In4Hf3O12 in P-1 by HSE → calculated least direct gap 4.32 eV, calculated band gap with spin-orbit coupling 4.32 eV, density 8.46 g/cm³, energy above competing phases 58 meV/atom
AgRb<sub>5</sub>P<sub>2</sub> in P6<sub>3</sub>/mmc, hexagonal by HSE → calculated least direct gap 1.09 eV, calculated band gap with spin-orbit coupling 0.87 eV
β-platinum dioxide by HSE → calculated least direct gap 2.19 eV
VBiS<sub>3</sub> in Pnma, orthorhombic by HSE → calculated least direct gap 1.53 eV
CsLu2CuTeSe3 in Cmc21 by HSE → calculated least direct gap 1.70 eV, calculated band gap with spin-orbit coupling 1.37 eV
molybdenum trioxide in C2, monoclinic by HSE → calculated least direct gap 4.04 eV [measured: MoO3 (orthorhombic alpha-MoO3, Pnma): smallest direct gap 3.2 eV (nanostructure, diffuse reflectance spectroscopy)]
Ni<sub>2</sub>CaBaLi<sub>3</sub>K<sub>3</sub>Cs<sub>2</sub>As<sub>4</sub>S<sub>4</sub> in P-1, triclinic by r²SCANh → calculated least direct gap 1.43 eV, calculated band gap with spin-orbit coupling 1.43 eV, density 3.58 g/cm³, energy above competing phases 78 meV/atom
AlInLa<sub>2</sub>O<sub>6</sub> in P2<sub>1</sub>/c, monoclinic by HSE → calculated least direct gap 5.95 eV
VSiO<sub>9</sub>P<sub>2</sub> in P4/ncc, tetragonal by r²SCAN+U → calculated least direct gap 2.62 eV
zircon-type yttrium arsenate by HSE → calculated least direct gap 6.11 eV
Zn<sub>2</sub>CuLuO<sub>4</sub> in P-3m1, trigonal by HSE → calculated least direct gap 3.49 eV
K4CuCl5 in C2/m by r²SCANh → calculated least direct gap 4.50 eV, density 2.17 g/cm³, energy above competing phases 24 meV/atom
HfZnAsN in R-3m by HSE → calculated least direct gap 1.04 eV, calculated band gap with spin-orbit coupling 0.00 eV
ZrHfMgLi<sub>2</sub>N<sub>4</sub> in P2/c, monoclinic by HSE → calculated least direct gap 2.55 eV, calculated band gap with spin-orbit coupling 2.43 eV
Cs<sub>8</sub>S<sub>4</sub>H<sub>7</sub>Se<sub>3</sub>F in Pm, monoclinic by HSE → calculated least direct gap 3.67 eV, calculated band gap with spin-orbit coupling 3.65 eV
Ca<sub>2</sub>SrF<sub>6</sub> in P-6, hexagonal by HSE → calculated least direct gap 9.24 eV
wurtzite AlN in P63mc by HSE → calculated least direct gap 5.63 eV [measured: band gap 6.1 eV (direct)]
corundum-type Ta<sub>2</sub>Mg<sub>4</sub>O<sub>9</sub> by HSE → calculated least direct gap 6.03 eV, density 6.20 g/cm³, energy above competing phases -28 meV/atom
AgDyS<sub>2</sub> in R-3m, rhombohedral by HSE (remark: 4f levels left out) → calculated least direct gap 3.72 eV, calculated band gap with spin-orbit coupling 3.06 eV
ZrScMgN<sub>3</sub> in P3<sub>1</sub>12, trigonal by HSE → calculated least direct gap 2.35 eV, calculated band gap with spin-orbit coupling 1.57 eV
Rb2PtH4 in P42/mnm by HSE → calculated least direct gap 4.45 eV, calculated band gap with spin-orbit coupling 4.14 eV
Ga<sub>2</sub>BaSe<sub>4</sub> in Cccm, orthorhombic by HSE → calculated least direct gap 2.95 eV
selenium monosulfide in P3<sub>2</sub>21, trigonal by r²SCAN → calculated least direct gap 2.12 eV
MgSnB<sub>2</sub>O<sub>6</sub> in R-3, rhombohedral by HSE → calculated least direct gap 6.00 eV, calculated band gap with spin-orbit coupling 5.90 eV, density 4.51 g/cm³, energy above competing phases -6 meV/atom
PdKRbTeO<sub>5</sub> in P2<sub>1</sub>/m, monoclinic by HSE → calculated least direct gap 3.45 eV
Sn<sub>4</sub>ZrGaLuO<sub>13</sub> in C2/m, monoclinic by HSE → calculated least direct gap 3.52 eV, calculated band gap with spin-orbit coupling 3.52 eV, density 6.62 g/cm³, energy above competing phases 51 meV/atom
orthorhombic germanium monosulfide by HSE06+D3 → calculated least direct gap 1.78 eV, calculated band gap with spin-orbit coupling 1.77 eV, density 4.10 g/cm³, energy above competing phases -15 meV/atom [measured: smallest direct gap 1.7 eV (single crystal, 20 K, photoreflectance), band gap 1.8 eV (300 K), density 4.24 g/cm³ (single crystal, 298 K)]
InYAs<sub>2</sub> in P3m1, trigonal by HSE → calculated least direct gap 0.90 eV, calculated band gap with spin-orbit coupling 0.80 eV
Hg4CdS5 in P3m1 by HSE → calculated least direct gap 0.66 eV, calculated band gap with spin-orbit coupling 0.63 eV
ZnCd<sub>4</sub>S<sub>5</sub> in R3m, rhombohedral by HSE → calculated least direct gap 2.23 eV, calculated band gap with spin-orbit coupling 2.20 eV
GaTeI in Pnma by HSE → calculated least direct gap 2.40 eV
La2Al4O9 in Pbam by HSE → calculated least direct gap 5.35 eV